Calculated properties

At the PBEsol level, Co2CuIn4Ti4 in P2/m shows a cell volume per atom of 16.7 A^3/atom.
In experiments on unstrained MoB2 (P6/mmm), the volume is 8.27 Å³/atom (diffraction). According to LDA, α-molybdenum diboride in P6/mmm (under uniaxial strain of +1% in the [1-100] direction) has a cell volume per atom of 8.5 A^3/atom.
At the HSE06 level, As4Fe2MoV in Pm shows a cell volume per atom of 15.6 A^3/atom.
At the r2SCAN level, BaAg2MnSe4 in I222 shows a cell volume per atom of 25.9 A^3/atom.